First-principles data

We ran r2SCAN on AlSb2GaN4 in I-4 and found that its crystal density is 5.718 g cm⁻³, its mean nearest-neighbor separation is 2.011 Å, its unit cell dimension a is 4.991 Å, its unit-cell edge length c is 9.240 Å and its average Sb-site bond length (4 nearest neighbors) is 2.325 Å.
When cubic perovskite cesium lead trichloride ((001)-plane biaxial strain: -3%) is calculated with PBEsol, the crystal density is 4.438 g cm⁻³, the mean nearest-neighbor separation is 2.965 Å, the shortest Cs–X distance (X in the first shell) is 3.844 Å, the maximum first-shell bond length around cesium is 3.921 Å and the perpendicular strain ε_⊥ along the (001) normal is 0.871 %. Experimentally, unstrained CsPbCl3 (cubic perovskite, Pm-3m) has a density of 4.168 g/cm³ (323 K, X-ray).
We ran PBEsol on Mn2FeSi in P4/mmm and found that its crystal density is 7.257 g cm⁻³, its mean nearest-neighbor separation is 2.492 Å, its unit cell dimension a is 3.573 Å, its unit-cell edge length c is 3.474 Å and its average Si-site bond length (12 nearest neighbors) is 2.503 Å.
We ran PBEsol on MnRhCoSi in F-43m ((001)-plane biaxial strain: -1%) and found that its crystal density is 8.572 g cm⁻³, its mean nearest-neighbor separation is 2.488 Å, its shortest Si–X distance (X in the first shell) is 2.488 Å, its maximum first-shell bond length around silicon is 2.488 Å and its perpendicular strain ε_⊥ along the (001) normal is 1.270 %.
We ran r2SCAN on Tl2CaMn2Te4 in C2/m and found that its crystal density is 5.979 g cm⁻³, its mean nearest-neighbor separation is 2.932 Å, its unit cell dimension a is 16.81 Å, its unit cell dimension b is 4.419 Å, its unit-cell edge length c is 8.479 Å and its lattice angle β of the conventional cell is 109.5 degrees.
We ran r2SCAN on InBi in Fm-3m and found that its crystal density is 8.761 g cm⁻³, its mean nearest-neighbor separation is 3.131 Å, its unit cell dimension a is 6.261 Å and its average Bi-site bond length (6 nearest neighbors) is 3.131 Å.
When YPt2Zn3 in P6/mmm is calculated with PBEsol, the crystal density is 11.18 g cm⁻³, the mean nearest-neighbor separation is 2.672 Å, the unit cell dimension a is 5.224 Å, the unit-cell edge length c is 4.244 Å and the average Y-site bond length (18 nearest neighbors) is 3.249 Å.
We ran HSE06 on Cs2SrS2O8 in R-3m and found that its crystal density is 4.087 g cm⁻³, its mean nearest-neighbor separation is 1.781 Å, its unit cell dimension a is 5.708 Å and its average S-site bond length (4 nearest neighbors) is 1.472 Å.
We ran r2SCAN on BaCaCu8Sb4 in C2/m and found that its crystal density is 6.898 g cm⁻³, its mean nearest-neighbor separation is 2.666 Å, its unit cell dimension a is 8.598 Å, its unit cell dimension b is 8.549 Å, its unit-cell edge length c is 8.071 Å and its lattice angle β of the conventional cell is 107.9 degrees.
We ran r2SCAN on CoRh2Te2Se2 in Imma and found that its crystal density is 7.865 g cm⁻³, its mean nearest-neighbor separation is 2.382 Å, its unit cell dimension a is 7.349 Å, its unit cell dimension b is 7.442 Å, its unit-cell edge length c is 10.47 Å and its average Te-site bond length (4 nearest neighbors) is 2.572 Å.
We ran HSE06 on In3PAs2 in Pm (Pm order with 50% unlike pairs) and found that its crystal density is 5.285 g cm⁻³, its mean nearest-neighbor separation is 2.595 Å, its unit cell dimension a is 7.394 Å, its unit cell dimension b is 4.271 Å, its unit-cell edge length c is 10.45 Å and its lattice angle β of the conventional cell is 90.01 degrees.
When LaPt2Zn3 in P6/mmm is calculated with PBEsol, the crystal density is 11.33 g cm⁻³, the mean nearest-neighbor separation is 2.703 Å, the unit cell dimension a is 5.395 Å, the unit-cell edge length c is 4.217 Å and the average La-site bond length (18 nearest neighbors) is 3.321 Å.
We ran r2SCAN on layered perovskite distrontium titanate and found that its crystal density is 4.985 g cm⁻³, its mean nearest-neighbor separation is 2.113 Å, its unit cell dimension a is 3.894 Å, its unit-cell edge length c is 12.61 Å and its average Ti-site bond length (6 nearest neighbors) is 1.962 Å. Experimentally, it has a density of 4.7 g/cm³ and a = 3.884, c = 12.589 Å (295 K, powder XRD).
When AuPd4In in Cmmm is calculated with r2SCAN, the crystal density is 12.70 g cm⁻³, the mean nearest-neighbor separation is 2.778 Å, the unit cell dimension a is 4.173 Å, the unit cell dimension b is 11.13 Å, the unit-cell edge length c is 4.153 Å and the average Pd-site bond length (12 nearest neighbors) is 2.838 Å.
We ran r2SCAN on Ti8Ni in I4/mmm and found that its crystal density is 5.043 g cm⁻³, its mean nearest-neighbor separation is 2.715 Å, its unit cell dimension a is 9.780 Å, its unit-cell edge length c is 3.041 Å and its Ti-site bond distance averaged over the first neighbor shell is 2.892 Å.
When MoCrIr6 in P4/mmm is calculated with r2SCAN, the crystal density is 18.99 g cm⁻³, the mean nearest-neighbor separation is 2.719 Å, the unit cell dimension a is 5.438 Å, the unit-cell edge length c is 3.847 Å and the average Mo-site bond length (12 nearest neighbors) is 2.719 Å.
When Co4RhVS8 in R3m is calculated with PBEsol, the crystal density is 5.232 g cm⁻³, the mean nearest-neighbor separation is 2.166 Å, the unit cell dimension a is 6.725 Å, the unit-cell edge length c is 15.71 Å and the average Rh-site bond length (4 nearest neighbors) is 2.166 Å.
When Nb2Rh2AlSb in I-42d is calculated with HSE06, the crystal density is 8.131 g cm⁻³, the mean nearest-neighbor separation is 2.577 Å, the unit cell dimension a is 6.041 Å, the unit-cell edge length c is 12.10 Å and the average Al-site bond length (10 nearest neighbors) is 2.838 Å.
We ran r2SCAN+D3(BJ) on Hf3TiS5Se3 in P3m1 and found that its crystal density is 6.032 g cm⁻³, its mean nearest-neighbor separation is 2.549 Å, its unit cell dimension a is 3.619 Å, its unit-cell edge length c is 23.81 Å and its average Ti-site bond length (6 nearest neighbors) is 2.565 Å.
When SrAg4Ge3 in P4/mmm is calculated with r2SCAN, the crystal density is 7.376 g cm⁻³, the mean nearest-neighbor separation is 2.701 Å, the unit cell dimension a is 4.464 Å, the unit-cell edge length c is 8.325 Å and the average Ag-site bond length (5 nearest neighbors) is 2.734 Å.
When NbWRuNi5 in Pmm2 is calculated with r2SCAN, the crystal density is 11.29 g cm⁻³, the mean nearest-neighbor separation is 2.542 Å, the unit cell dimension a is 3.634 Å, the unit cell dimension b is 3.752 Å, the unit-cell edge length c is 7.239 Å and the average Ni-site bond length (12 nearest neighbors) is 2.592 Å.
We ran r2SCAN on CsRbCu2F6 in I422 and found that its crystal density is 4.983 g cm⁻³.
We ran rVV10 on FeSn2C6P6 in P-31m and found that its crystal density is 2.771 g cm⁻³, its mean nearest-neighbor separation is 1.807 Å, its unit cell dimension a is 7.637 Å, its unit-cell edge length c is 6.540 Å and its average Sn-site bond length (6 nearest neighbors) is 2.903 Å.
We ran r2SCAN on Lu2W2C3 in C2/m and found that its crystal density is 12.70 g cm⁻³, its mean nearest-neighbor separation is 2.139 Å, its unit cell dimension a is 11.24 Å, its unit cell dimension b is 3.324 Å, its unit-cell edge length c is 5.579 Å and its lattice angle β of the conventional cell is 109.0 degrees.
We ran r2SCAN on MnAu3Ga in P21/m and found that its crystal density is 14.27 g cm⁻³, its mean nearest-neighbor separation is 2.754 Å, its unit cell dimension a is 4.830 Å, its unit cell dimension b is 4.774 Å, its unit-cell edge length c is 7.601 Å and its lattice angle β of the conventional cell is 108.1 degrees.
When CrFe4Rh in F-43m (+0.75% biaxial strain in the (001) plane) is calculated with PBEsol (remark: doubtful), the crystal density is 9.026 g cm⁻³, the mean nearest-neighbor separation is 2.429 Å, the shortest Cr–X distance (X in the first shell) is 2.689 Å, the maximum first-shell bond length around chromium is 2.827 Å and the perpendicular strain ε_⊥ along the (001) normal is -0.561 %.
We ran r2SCAN on PtPdCd4 in P4/mmm and found that its crystal density is 9.581 g cm⁻³, its mean nearest-neighbor separation is 2.764 Å, its unit cell dimension a is 4.507 Å, its unit-cell edge length c is 6.409 Å and its average Cd-site bond length (4 nearest neighbors) is 2.765 Å.
We ran PBEsol on ferroelectric LiTaO3 in R3c and found that its crystal density is 7.442 g cm⁻³, its mean nearest-neighbor separation is 1.945 Å, its unit cell dimension a is 5.144 Å and its average Ta-site bond length (6 nearest neighbors) is 1.990 Å. Experimentally, LiTaO3 (R3c) has a density of 7.45 g/cm³ (trigonal, single crystal, 298 K) and a = 5.153, c = 13.755 Å (rhombohedral).
We ran r2SCAN+D3(BJ) on HfSn3Se8 in P-3m1 and found that its crystal density is 6.175 g cm⁻³, its mean nearest-neighbor separation is 2.691 Å, its unit cell dimension a is 7.626 Å, its unit-cell edge length c is 6.228 Å and its average Hf-site bond length (6 nearest neighbors) is 2.687 Å.
When LiHg2TlTe4 in I-42m is calculated with PBEsol, the crystal density is 6.870 g cm⁻³, the mean nearest-neighbor separation is 2.762 Å, the unit cell dimension a is 6.469 Å, the unit-cell edge length c is 12.97 Å and the average Te-site bond length (4 nearest neighbors) is 2.805 Å.
When As3NbO7 in C222_1 is calculated with PBEsol, the crystal density is 5.027 g cm⁻³, the mean nearest-neighbor separation is 1.891 Å, the unit cell dimension a is 7.170 Å, the unit cell dimension b is 10.96 Å, the unit-cell edge length c is 7.222 Å and the As-site bond distance averaged over the first neighbor shell is 2.370 Å.
We ran r2SCAN on NbZrB2 in Amm2 and found that its crystal density is 6.858 g cm⁻³, its mean nearest-neighbor separation is 2.160 Å, its unit cell dimension a is 3.184 Å, its unit cell dimension b is 3.408 Å, its unit-cell edge length c is 9.182 Å and its average Zr-site bond length (7 nearest neighbors) is 2.548 Å.